{"compound": "MgScPtRh", "space_group": "F-43m, No. 216", "method": "r2SCAN-L", "remark": "doubtful: the average over energy may be far from the value at the Fermi level itself, and can even change the other way", "density of states within about 0.2 eV of the Fermi level [states/eV per atom]": 0.496}
{"compound": "ordered MgSe0.5Te0.5", "space_group": "R-3m, No. 166", "method": "MGGAC", "hole mass (harmonic mean over directions) [m_e]": 0.407}
{"compound": "Sr2IrAuC", "space_group": "P4/mmm, No. 123", "method": "DFT (PBEsol)", "volume [Å³/atom]": 22}
{"compound": "Mg4ZnSe2Te3", "space_group": "R3m, No. 160", "method": "AM05+U", "volume [Å³/atom]": 30}
{"compound": "W2IrNi", "space_group": "P4/mmm, No. 123", "method": "revTPSS", "formation energy [eV/atom]": -0.1}
{"compound": "ordered Ba0.25Ca0.75S", "space_group": "P4/mmm, No. 123", "method": "DFT (PBEsol)", "shear modulus (Hill average) [GPa]": 34.24, "Young's modulus (Hill average) [GPa]": 85.13, "elastic constant C11 [GPa]": 97.13, "elastic constant C12 [GPa]": 46.87, "elastic constant C13 [GPa]": 20.95}
{"compound": "MgPtPd2", "space_group": "P4/mmm, No. 123", "system": "+1% biaxial strain in the (001) plane", "method": "optPBE-vdW", "volume [Å³/atom]": 16}
{"compound": "IrSnSe4", "space_group": "C2/m, No. 12", "method": "r2SCAN+D3(BJ)", "volume [Å³/atom]": 23}
{"compound": "Li4HgP2", "space_group": "R-3m, No. 166", "method": "GW (G0W0@r2SCAN)", "calculated band gap [eV]": 1.4}
{"compound": "ordered Ga0.25In0.75As", "space_group": "P2/m, No. 10", "system": "at 3 GPa", "method": "DFT (r2SCAN)", "lattice constant a [Å]": 6.623, "lattice constant b [Å]": 3.859, "lattice constant c [Å]": 6.708, "density [g/cm³]": 6.915, "mean distance to the nearest neighbour [Å]": 2.725, "shortest distance from Ga to its first shell of neighbours [Å]": 2.686}
{"compound": "TiMo2Cu", "space_group": "F-43m, No. 216", "method": "DFT (r2SCAN)", "volume [Å³/atom]": 15}
{"compound": "Pt7Ni", "space_group": "Fm-3m, No. 225", "method": "hybrid DFT (HSE06)", "remark": "without LO-TO splitting", "highest zone-center phonon [cm-1]": 207}
{"compound": "Ba2La2O2SeS2", "space_group": "C2/m, No. 12", "method": "r2SCAN+D3(BJ)-ATM", "mean electronic relative permittivity": 4.688, "long-wavelength refractive index (mean over directions)": 2.165}
{"compound": "Zn2BC2", "space_group": "I4/mmm", "method": "hybrid DFT (HSE06)", "volume [Å³/atom]": 11}
{"compound": "RbNaO", "space_group": "F-43m, No. 216", "method": "DFT (r2SCAN)", "calculated smallest direct gap [eV]": 2.317}
{"compound": "calcium hafnate (CaHfO3)", "space_group": "R-3, No. 148", "method": "PET-OMat-S (machine-learned potential)", "mean lattice thermal conductivity at 300 K [W/(m K)]": 7.705, "lattice thermal conductivity across the c axis at 300 K [W/(m K)]": 8.290, "lattice thermal conductivity along the c axis at 300 K [W/(m K)]": 6.536, "mean lattice thermal conductivity at 300 K with a single isotope of each element [W/(m K)]": 7.743}
{"compound": "SnMoTe4", "space_group": "Pmmn", "method": "SCAN+rVV10", "calculated band gap [eV]": 0.0}
{"compound": "Sc5C3N", "space_group": "P63mc, No. 186", "system": "+3% shear strain between [0001] and [1-100]", "method": "hybrid DFT (HSE06)", "calculated smallest direct gap [eV]": 0.665, "energy relative to the unstrained cell [meV/atom]": 2.507, "shear stress [GPa]": 1.687}
{"compound": "HfTaB4", "space_group": "P6/mmm, No. 191", "method": "AM05", "volume [Å³/atom]": 9}
{"compound": "VPd2Zn", "space_group": "P4/mmm, No. 123", "system": "on the lattice of VPd2Au", "method": "DFT (PBEsol)", "mean distance to the nearest neighbour [Å]": 2.729, "mean distance from the Zn site to its 12 nearest neighbours [Å]": 2.768}
{"compound": "WCo3Al2", "space_group": "P4/mmm, No. 123", "system": "+1.5% biaxial strain in the (001) plane, other dimensions held", "method": "DFT (PBEsol)", "lowest optical phonon at the zone centre (negative if imaginary) [cm⁻¹]": 121.2}
{"compound": "NiAs-type BaO", "space_group": "P63/mmc", "experimental value": "BaO (Fm-3m): electronic permittivity 3.83, refractive index 1.98 (at 589.3 nm, 293 K)", "method": "DFT (PBEsol)", "mean electronic relative permittivity": 4.664, "long-wavelength refractive index (mean over directions)": 2.160, "birefringence (extraordinary less ordinary index)": 0.060}
{"compound": "KLaTl2I6", "space_group": "R3, No. 146", "method": "MS1", "hole mass (harmonic mean over directions) [m_e]": 1.087}
{"compound": "TaNb2Si2C5", "space_group": "P3m1, No. 156", "method": "DFT (PBEsol)", "calculated band gap [eV]": 0.0}